Computed values

Task: estimate the PBEsol result for BaMg3S4 (space group Pm-3m).
Answer: mean atomic volume 22.2 Å³ per atom

Q: What does LDA give for YGaN2 (space group P3m1)?
A: The mean atomic volume is 14.2 Å³ per atom.

Task: estimate the r2SCAN result for SnP3 (space group R-3m).
Answer: mean atomic volume 21.3 Å³ per atom
Experiment gives it a volume of 20.65 Å³/atom (diffraction).

Task: estimate the PET-OMAD-S (machine-learned potential) result for rock-salt BaSe (space group Fm-3m) (at 2 GPa).
Answer: mean atomic volume 33.7 Å³ per atom
Measurements on BaSe (Fm-3m) at ambient pressure find a volume of 35.94 Å³/atom (diffraction).

Task: estimate the LDA result for 2H-ZnS.
Answer: mean atomic volume 18.5 Å³ per atom
When it is measured, the volume is 19.81 Å³/atom (diffraction).

Q: What does PET-OMat-S+D3(BJ) (machine-learned potential) give for zinc-blende CdS (space group F-43m) (+3.6% uniaxial strain along [111])?
A: The mean atomic volume is 25.5 Å³ per atom.
In the lab, unstrained CdS (F-43m) shows a volume of 24.81 Å³/atom (diffraction).

Task: estimate the WC result for inverse perovskite LiBaF3.
Answer: mean atomic volume 12.6 Å³ per atom

Task: estimate the PBE result for TiAgRu2 (space group I-4m2).
Answer: mean atomic volume 15.0 Å³ per atom

Task: estimate the PBEsol result for hcp Cd (+1.5% biaxial strain in the (10-10) plane).
Answer: mean atomic volume 21.3 Å³ per atom
As measured, unstrained Cd (P63/mmc) has a volume of 21.59 Å³/atom (diffraction).

Task: estimate the PET-OMAD-S (machine-learned potential) result for HfGeN2 (space group P-6m2).
Answer: mean atomic volume 12.1 Å³ per atom

Q: What does PBE+D3(BJ) give for NaAlSi (space group P4/nmm)?
A: The mean atomic volume is 19.9 Å³ per atom.
In experiments on it, the volume is 21.03 Å³/atom (diffraction).

Task: estimate the PET-OMAD-S (machine-learned potential) result for InGa3Sb4 (space group P-43m).
Answer: mean atomic volume 30.0 Å³ per atom